YGe3 in Cmcm, uniaxial [010] strain of +2% by HSE06 -> calculated band-gap energy 0.00 eV
RuAl in P4/mmm by LDA -> calculated band-gap energy 0.00 eV; vs observed: RuAl (Pm-3m): band gap = 0 eV (metallic, no gap)
NiF3 in Pm-3m by SevenNet-l3i5 (machine-learned potential) (remark: without LO-TO splitting) -> highest optical phonon frequency at Γ 352 cm⁻¹
zinc-blende CdTe in F-43m, (110) plane strained biaxially by +2% by LDA -> average volume per atom 34.3 A^3/atom; vs observed: unstrained CdTe (F-43m): volume = 34.01 Å³/atom (diffraction)
Al2SbBi in I-42d by HSE06 -> calculated band-gap energy 1.18 eV
Zn6SSe5 in P3m1 by PET-OMat-S (machine-learned potential) -> GH 27.39 GPa, Hill Young's modulus EH 70.77 GPa, elastic modulus C11 94.79 GPa, elastic modulus C12 41.69 GPa, elastic modulus C13 31.34 GPa, elastic modulus C33 112.0 GPa
Fe2CaSiP in I4mm by MACE-MPA-0 (machine-learned potential) (remark: without LO-TO splitting) -> highest optical phonon frequency at Γ 369 cm⁻¹
Cd4K2RbCsAs4 in C2/m, uniaxial [001] strain of -1.2% by PBEsol -> lowest zone-center optical phonon frequency (negative if imaginary) 29.93 cm⁻¹
GaInS2 in R3m, uniaxial [0001] strain of +0.5% by rVV10 -> E_strain 0.069 meV/atom, uniaxial stress (tension positive) 0.175 GPa
Al2PtCo2La in Cccm by HSE06 (remark: doubtful: the cell and its end members may not have kept one structure) -> energy of mixing ΔE_mix (reference states: LaPt3Al2 and LaCo3Al2, both in space group P6/mmm) 184.8 meV/atom
TaRbO3 in Cmmm by PBEsol -> electron effective mass m* 0.45 m_0
MnNi4Ge3 in Im-3m by HSE06 (remark: not the ground state) -> lowest zone-center optical phonon frequency (negative if imaginary) 61.05 cm⁻¹
MgCdSc8Zr2 in I4/mmm, +0.8% biaxial strain in the (110) plane by r2SCAN -> calculated band-gap energy 0.00 eV
CuBa2O2F2 in I4/mmm, under +3.6% shear between [110] and [001] by PBEsol (remark: without LO-TO splitting) -> highest optical phonon frequency at Γ 540 cm⁻¹
Rh2Ta in Cmmm, (001) plane strained biaxially by +0.8% by PBEsol -> near-Fermi-level density of states (DOS, window half-width ≈ 0.2 eV) 0.482 states/eV per atom, E_strain 2.199 meV/atom, mean in-plane normal stress in the tension-positive convention 3.059 GPa
Al2In2N3As in Pm, (001) plane strained biaxially by -1% by r2SCAN (remark: without LO-TO splitting) -> highest optical phonon frequency at Γ 652 cm⁻¹